Simulation summary

1. monoclinic Zn$_{2}$NiSbO$_{6}$ [P2$_{1}$/m, monoclinic]: r2SCAN+U total magnetic moment per atom 0.00 μB per atom
2. monoclinic AlVO$_{3}$ (aluminum vanadium oxide) [P2$_{1}$/m, monoclinic]: r2SCAN+U total magnetic moment per atom 0.00 μB per atom
3. tetragonal ScHfZr$_{4}$Ge$_{4}$ (scandium hafnium zirconium germanide) [P4/m, tetragonal]: r2SCAN total magnetic moment per atom 0.09 μB per atom
4. monoclinic Rb$_{2}$VTeSe$_{2}$ [C2/m, monoclinic]: r2SCAN+rVV10 total magnetic moment per atom 0.00 μB per atom
5. tetragonal EuBi(PO$_{4}$)$_{2}$ [I$\bar{4}$m2, tetragonal]: r2SCAN total magnetic moment per atom 0.50 μB per atom
6. orthorhombic manganese sulfate [Cmcm, orthorhombic]: r2SCAN+U total magnetic moment per atom 0.00 μB per atom
7. tetragonal ordered Ba$_{0.2}$Sr$_{0.8}$Tl [P4/mmm, tetragonal]: r2SCAN total magnetic moment per atom 0.00 μB per atom
8. RbCoBr2F [P21/m]: r2SCAN+U+rVV10 total magnetic moment per atom 0.00 μB per atom
9. tetragonal intermetallic ZrFe$_{4}$Zn$_{8}$ [I4/mmm, tetragonal]: r2SCAN total magnetic moment per atom 0.00 μB per atom
10. orthorhombic intermetallic EuRhIn [Pnma, orthorhombic]: r2SCAN total magnetic moment per atom 2.32 μB per atom [experiment: net moment 2.23 μB/atom (give or take 0.1, in a field of 5.5 T, at 4 K, from the magnetisation)]
11. cubic intermetallic V$_{2}$MnIr [F$\bar{4}$3m, cubic]: r2SCAN total magnetic moment per atom 0.50 μB per atom
12. monoclinic intermetallic MnAu$_{4}$ [C2/m, monoclinic]: r2SCAN total magnetic moment per atom 0.88 μB per atom [experiment: MnAu4 (Ni4Mo type, I4/m): saturation moment per atom 0.83 μB (0 K, ordered state)]
13. Sr2CoScO5 [P21]: r2SCAN+U total magnetic moment per atom 0.00 μB per atom
14. tetragonal BaSrMnZn2As2O2 [I4mm, No. 107]: r2SCAN total magnetic moment per atom 0.00 μB per atom
15. monoclinic Na$_{2}$VSiO$_{4}$(CO$_{3}$) [P2$_{1}$/m, monoclinic]: r2SCAN+U total magnetic moment per atom 0.08 μB per atom
16. chiolite-type Na$_{5}$Fe$_{3}$F$_{14}$ [P4/mnc, tetragonal]: r2SCAN+U total magnetic moment per atom 0.23 μB per atom [experiment: Na5Fe3F14 (chiolite): saturation moment per atom 0.226 μB (4.2 K)]